rVV10 run on Zr2SnPtSe8 (space group P3m1), +3% biaxial strain in the (0001) plane, other dimensions held finished: mean density of states in a window of roughly ±0.4 eV centred on EF = 0.200 states/eV per atom, strain energy = 18.76 meV atom⁻¹, average in-plane stress (tensile positive) = 3.713 GPa
rVV10 run on Hf2SnS6 (space group P-3m1), at 0.5 GPa finished: lowest zone-centre optic mode frequency (negative when imaginary) = 21.52 1/cm
PBEsol run on Ni2Al (space group Fd-3m), on the lattice of Ni2In finished: calculated energy gap = 0.00 eV
WC run on Zr2PdCu3In2 (space group P-4m2) finished: mean density of states in a window of roughly ±0.2 eV centred on EF = 0.256 states/eV per atom
WC run on Ni2Cu2Al (space group I4/mmm), +2% biaxial strain in the (001) plane finished: calculated energy gap = 0.00 eV
r2SCAN run on Mg2TeS (space group Cm) finished: ΔEf = -1.31 eV/atom
EAM (force field) run on AlCu (space group P6/mmm), +2.4% uniaxial strain along [1-100], other dimensions held finished: lowest zone-centre optic mode frequency (negative when imaginary) = 70.72 1/cm
HSE06 run on VWGe2Si2 (space group C2/m), on the lattice of TaWGe2Si2 finished: calculated energy gap = 0.00 eV
MS0 run on La2GeTiO6 (space group R-3) finished: electron band mass = 0.72 mₑ
PBEsol+D3 run on ordered BaI1.5Br0.5 (space group P-4m2) finished: atomic volume = 42.9 Å³/atom
r2SCAN run on CaBi2ZrO6 (space group R-3) (remark: without LO-TO splitting) finished: top zone-centre optical mode = 661 1/cm
PET-OMAD-S (machine-learned potential) run on GaY2Ag (space group Fm-3m) finished: ΔEf = -0.49 eV/atom
HSE06 run on B-tantala finished: unit-cell parameter a = 12.81 Å, cell length b = 4.874 Å, lattice constant c = 5.539 Å, mass density = 8.726 g cm⁻³, ⟨dNN⟩ = 1.887 Å, β angle of the conventional unit cell = 103.5 deg [lab value: a = 12.785, b = 4.854, c = 5.528 Å (X-ray powder diffraction, on the paper's own axes); Ta2O5 (phase not stated): density 8.2 g/cm³ (given as specific gravity)]
TASK run on LaHCl2 (space group R3m) (remark: doubtful) finished: reciprocal of the direction-averaged inverse hole effective mass = 2.655 mₑ
r2SCAN run on CsK4CuO2Se (space group P4/mmm), +1.5% uniaxial strain along [001] finished: strain energy = 1.046 meV atom⁻¹, applied uniaxial stress (σ > 0 for tension) = 0.749 GPa
PBEsol run on AuAlS2 (space group I-42d) finished: lowest zone-centre optic mode frequency (negative when imaginary) = -29.79 1/cm
HSE06 run on In7PAs6 (space group R3m), +1% uniaxial strain along [11-20] finished: calculated energy gap = 0.42 eV
r2SCAN run on Zr6Si2Al (space group P-62m) finished: atomic volume = 20.3 Å³/atom
LDA run on Mn2CoZn (space group P4mm), at 2.5 GPa finished: net spin moment = 1.54 μB per atom
HSE06 run on Hg3In3As2PSe3 (space group Cm) finished: calculated energy gap = 0.37 eV
SevenNet-0 (machine-learned potential) run on CaNbNO2 (space group I4cm) finished: atomic volume = 12.8 Å³/atom
PBEsol run on In2TaAsO8 (space group Cmmm) finished: bulk elastic modulus = 188 GPa
PBEsol run on AgCuIn4 (space group P4/mmm) (remark: without LO-TO splitting) finished: top zone-centre optical mode = 167 1/cm
HSEsol+SOC run on ordered KLiSe0.25S0.25Te0.5 (space group I4mm) finished: bulk elastic modulus = 25 GPa